Calculated properties

Compound  Space group  System  Functional  Remark  Calculated band gap [eV]  measured
B2 ScAg  -  -  LAK  -  0.00  -
LaMg  Pm-3m  on the lattice of LaZn  rSCAN  -  0.00  -
beta-PbO2  P4_2/mnm  -  GGA-PBE  doubtful: so small a gap may close between the k-points  0.03  optical gap = 1.7 eV (β)
cubic BAs  F-43m  at 4 GPa  GGA-PBEsol  -  1.06  BAs (cubic (zinc blende), F-43m) at ambient pressure: band gap = 1.82 eV (single crystal, 300 K, UV-visible absorption)
rock-salt KF  -  at p = 6 GPa  GW (G0W0 from PBE)  -  10.57  KF (rocksalt, Fm-3m) at ambient pressure: band gap = 10.7 eV
PtTe  P6_3/mmc  same cell size and shape as ZrTe  GGA-PBE  -  0.00  unstrained PtTe (R-3m): band gap = 0 eV (a metal, no gap)
MgO  Fm-3m  +1% (111) biaxial strain  PBE+D3(BJ)  -  4.56  unstrained MgO (Fm-3m): band gap = 7.77 eV
BGaAs2  P-4m2  -  GGA-PBEsol  -  0.33  -
diamond cubic Si  -  -  HSE06@PBE  -  1.15  band gap = 1.1 eV (crystalline)
elpasolite Cs2NaYF6  Fm-3m  -  HSE  -  9.36  -
ScAl2N3  I-4m2  -  DFT-LDA  -  2.32  -
VTaCO  P-6m2  -  RPBE  -  0.00  -